Calculated properties

Q: What does PBE+D3(BJ) give for a neutral Ga(S) center in ordered In0.75Ga0.25Se0.75S0.25 (P3m1) (supercell of 32 atoms)?
A: The average displacement of first-nearest-neighbor atoms away from the defect site is 0.056 Å and the maximum change in position of a host atom is 0.134 Å.

Task: estimate the LDA result for a Sb(Te) center in GaTlSeTe (P-6m2) (substituted fraction x = 1/8) (remark: doubtful: it includes the strain energy of another functional's geometry).
Answer: substitutional energy 0.97 eV

Task: estimate the LDA result for the C49-titanium disilicide (001) surface (d_slab = 3.6 Å) (remark: doubtful: it includes the strain energy of another functional's geometry).
Answer: γ_surf 2.04 J m-2

Q: What does PBEsol give for the eta-Sn4Au (001) surface (Ccce) (d_slab = 6.7 Å)?
A: The electron work function is 3.99 eV.

Task: estimate the r²SCAN result for tetragonal lanthanum carbide.
Answer: near-Fermi-level density of states (DOS, window half-width ≈ 0.2 eV) 0.327 states/eV per atom and avg. Fermi velocity v_F 7.547 10⁵ m/s

Q: What does PBEsol give for a Zn(Mg) center in VMg2Br6 (P-31m) (substituted fraction x = 1/6)?
A: The lattice constant a is 6.529 Å, the lattice parameter c is 5.918 Å, the average nearest-neighbor distance at the 6-coordinate dopant site is 2.616 Å and the relative change in volume per atom is -0.762 %.

Q: What does PBE+D3(BJ) give for a neutral Va(Mo) center (site 2 of 3) in ordered W0.25Mo0.75S2 (Pmm2) (supercell of 24 atoms)?
A: The average displacement of first-nearest-neighbor atoms away from the defect site is -0.016 Å and the maximum change in position of a host atom is 0.029 Å.

Q: What does MEAM (force field) give for L12 NiPt3 (Pm-3m)?
A: The atomic volume is 14.1 Å3/atom.

Task: estimate the vdW-DF-cx result for a sheet of W2S3Se (Pm) (2 layers) (remark: doubtful).
Answer: ionisation energy 5.74 eV

Task: estimate the PET-OMat-S (machine-learned potential) result for a Sb(Ge) center in Ca3GeO (Imma) (substituted fraction x = 1/6).
Answer: substitutional energy -0.68 eV

Q: What does r²SCAN give for the ordered W0.6Mo0.4 (100) surface (C2/m) (d_slab = 6.5 Å) (remark: doubtful: it includes the strain energy of another functional's geometry)?
A: The γ_surf is 3.81 J m-2.

Task: estimate the PBEsol result for the Nb2TaZrN4 (11-20) surface (P3m1) (d_slab = 6.0 Å).
Answer: near-Fermi-level density of states (DOS, window half-width ≈ 0.2 eV) 0.626 states/eV per atom

Task: estimate the PBEsol result for the NiCo2Fe (100) surface (I-4m2) (d_slab = 3.5 Å).
Answer: calculated band gap 0.00 eV

Measurements on PdHf2 (I4/mmm) find a volume of 19.48 Å³/atom (diffraction).
Q: What does MACE-MPA-0 (machine-learned potential) give for PdHf2 (I4/mmm)?
A: The atomic volume is 19.5 Å3/atom.

Measurements on InSb (F-43m) find a formation enthalpy of -31.13 kJ/mol (298 K).
Task: estimate the AM05 result for indium monoantimonide (InSb) (remark: doubtful: it includes the strain energy of another functional's geometry).
Answer: formation energy per atom -0.09 eV atom⁻¹

Q: What does PET-MAD-S 1.6 (machine-learned potential) give for Hf3Ti (Imm2)?
A: The formation energy per atom is 0.03 eV atom⁻¹.

Task: estimate the MACE-MPA-0+D3(BJ) (machine-learned potential) result for ScInN2 (P3m1) (remark: without LO-TO splitting).
Answer: highest optical phonon frequency at Γ 519 cm-1

Task: estimate the PBEsol result for the (010) surface of TiIrSi2 (Pmc21) (9.3 Å film).
Answer: γ_surf 1.85 J m-2

Q: What does PBEsol give for HgMg2ZnS2Se2 (Amm2)?
A: The atomic volume is 24.0 Å3/atom.

Task: estimate the PBE+D3(BJ) result for a freestanding sheet of In2SbBi (P4mm) (1 ML) (remark: doubtful).
Answer: energy of cleavage 0.98 J m-2

Task: estimate the PBEsol result for ordered NbAs0.5P0.5 (Imm2).
Answer: atomic volume 16.3 Å3/atom

Task: estimate the r2SCAN+D3(BJ) result for a freestanding sheet of PbSiAs2 (R3m) (1 ML).
Answer: calculated lowest direct band-gap energy E_dir 0.672 eV

Q: What does PBEsol give for the Ga3PAsSb (11-20) surface (P3m1) (d_slab = 4.1 Å)?
A: The mean nearest-neighbour distance is 2.388 Å, the separation of the film's two opposite outermost atomic planes is 2.986 Å and the minimum distance between any two atoms is 2.291 Å.

Task: estimate the SevenNet-0 (machine-learned potential) result for HfTa2Si6 (C222).
Answer: bulk modulus K 157 GPa

Task: estimate the r²SCAN result for a neutral H(i) center in elemental silicon (Si) (I4_1/amd) (+1% biaxial (001) strain, 32-atom supercell, elemental reference states) (remark: doubtful: it includes the strain energy of another functional's geometry).
Answer: energy of formation 1.56 eV

Task: estimate the PBE result for an O(N) center in In3NPAs (P3m1) (substituted fraction x = 1/4).
Answer: near-Fermi-level density of states (DOS, window half-width ≈ 0.4 eV) 0.117 states/eV per atom

Q: What does PBEsol give for Cd2Hg3Se2Te3 (Imm2)?
A: The lattice constant a is 4.511 Å, the lattice constant b is 4.512 Å, the lattice parameter c is 31.58 Å, the ρ_calc is 7.064 g/cm3, the mean nearest-neighbour distance is 2.727 Å and the minimum distance between any two atoms is 2.665 Å.

Q: What does revTPSS give for ordered Si0.5Sn0.5 (R3m)?
A: The near-Fermi-level density of states (DOS, window half-width ≈ 0.4 eV) is 0.200 states/eV per atom.

Q: What does GFN1-xTB (tight binding) give for Ga2AlIn3N6 (Cm)?
A: The atomic volume is 14.9 Å3/atom.

Q: What does HSE06 give for the rhombohedral tetraaluminium tricarbide (11-20) surface (d_slab = 5.0 Å)?
A: The ionisation energy is 5.07 eV.

Q: What does PET-MAD-S 1.6 (machine-learned potential) give for the Heusler InCu2Lu (110) surface (Fm-3m) (d_slab = 4.6 Å)?
A: The γ_surf is 1.39 J m-2.

Task: estimate the r²SCAN result for As substituting for Sn (site 1 of 3) in Sn3Si5 (Pmm2) (1 in 12).
Answer: calculated energy separation between the highest filled and lowest empty states 0.000 eV